With DFT-PBE, we obtain for BiCePd6 [Fm-3m] a largest atom-resolved magnetic moment of 0.42 μ_B, a magnetic polarization J of 0.03 T, an absolute spin polarisation at the Fermi level of 62 % and a magnetic energy difference ΔE = E_other − EFM (lowest-energy other order) of 4 meV per magnetic atom.
Calculations on Na4S2Se2Si [P21212] with DFT-PBE yield a compression modulus of 13 GPa.
With PBEsol, fully quasi-harmonic, we obtain for SbScTe [P4/nmm] a full-QHA αV/3 at 300 K (PBEsol) of 15.4 10⁻⁶/K.
Calculations on Br6MnNaTi [P312] with r²SCAN+U+rVV10 (remark: the magnetic order is undecided) yield a largest atom-resolved magnetic moment of 4.55 μ_B, a magnetic polarization J of 0.00 T and a magnetic energy difference ΔE = E_other − EFM (lowest-energy other order) of 0.0 meV per magnetic atom.
Calculations on NiPtCl6 [R-3] with r²SCAN+U yield a volume per atom of 20.8 A^3/atom.
With DFT-r2SCAN, we obtain for Bi5Ca4Li4Na3 [I-4] (temperature: 300, doping: 20) an n-type Fermi surface complexity factor Nv*K* at 10²⁰ cm⁻³ and 300 K of 3.2, a peak σS² along the most favorable axis relative to σS² along the least favorable axis at equal n-type doping (300 K) of 1.1, a Fermi surface complexity factor at 300 K for a hole concentration of 10²⁰ cm⁻³ of 2.3 and a thermoelectric power factor (PF) anisotropy ratio, best/worst axis, with hole doping optimised for the best axis (T = 300 K) of 1.2.
Calculations on AsSc3Se3 [Pm-3m] with DFT-r2SCAN yield a calculated electronic band gap of 0.00 eV.
Experimentally, FePt (P4/mmm) has a formation enthalpy of -45.9 kJ/mol, or -0.238 eV per atom (give or take 0.02). With DFT-r2SCAN, we obtain for fct iron platinum a formation enthalpy of -0.34 eV per atom.
Calculations on BaCu2O3 [P41212] with DFT-r2SCAN yield a formation enthalpy of -1.46 eV per atom.
In experiments on SnSe (Fm-3m), the volume is 27.27 Å³/atom (diffraction). With optB86b-vdW, we obtain for orthorhombic tin selenide [Pnma] a volume per atom of 27.0 A^3/atom.
Experiment gives LiHSO4 (P21/c) a density of 2.123 g/cm³ (286 K). With r²SCAN+rVV10, we obtain for LiHSO4 (lithium hydrogen sulfate) [P21/c] a density of 2.28 g/cm^3, an energy relative to competing phases of -5 meV per atom and a cohesive energy per atom of 4.30 eV per atom.
In the lab, BaZrO3 (Pm-3m) shows a Debye temperature of 544 K (from elastic constants, ultrasonic pulse echo). With r²SCAN, from the elastic constants, we obtain for cubic barium zirconate a vL (polycrystal) of 6.94 km/s, a polycrystalline shear wave velocity vs of 4.04 km/s and a ΘD (elastic) of 541 K.
Calculations on Cs2F4Mg [I4/mmm] with DFT-HSE06 yield a calculated electronic band gap of 8.62 eV.
With DFT-HSE06, we obtain for ZnIn4P4S [R3m] a calculated direct band gap of 1.37 eV.
With DFT-HSE06, we obtain for Li7N2Cl [C2/c] a calculated electronic band gap of 2.23 eV.
With r²SCAN+rVV10, we obtain for NiS4Ti2 [Cm] a volume per atom of 16.9 A^3/atom.
With DFT-PBE, we obtain for CuLi3O6 [C2/m] a density of 3.13 g/cm^3, an energy relative to competing phases of 53 meV per atom, a cohesive energy per atom of 3.70 eV per atom and a N(EF) of 0.24 per eV per atom.
With DFT-r2SCAN, we obtain for LiSbO3 [Pnna] a magnetic moment per atom of 0.00 Bohr magnetons per atom.
Calculations on LuMnPdRh [F-43m] with DFT-r2SCAN yield a density of 10.83 g/cm^3, an energy relative to competing phases of 63 meV per atom, a cohesive energy per atom of 4.99 eV per atom and a N(EF) of 0.43 per eV per atom.
Calculations on ordered CsTlI0.5Br1.5 [R-3m] with r²SCAN+rVV10 yield a formation enthalpy of -1.41 eV per atom.
Calculations on BaPPd [P213] with DFT-r2SCAN yield a density of 6.34 g/cm^3, an energy relative to competing phases of -97 meV per atom, a cohesive energy per atom of 4.28 eV per atom and a N(EF) of 0.31 per eV per atom.
With the learned potential PET-MAD, at its own relaxed structure and not DFT's, we obtain for O13Ru4Sr3 [I4/mmm] a V0 (MLIP-relaxed structure) of 12.34 A^3/atom, an E_f (MLIP energies, MLIP-relaxed geometries) of -1.657 eV per atom and an energy relative to competing phases from a machine-learning potential at its own optimized geometries of 106 meV per atom.
Calculations on Li2PPd [P63/mmc] with DFT-r2SCAN yield a density of 4.39 g/cm^3, an energy relative to competing phases of 10 meV per atom, a cohesive energy per atom of 3.38 eV per atom and a N(EF) of 0.39 per eV per atom.
With PBE0, we obtain for LiAlS2 (lithium aluminum disulfide) [Pna21] a calculated direct band gap of 6.10 eV and a density of 2.05 g/cm^3.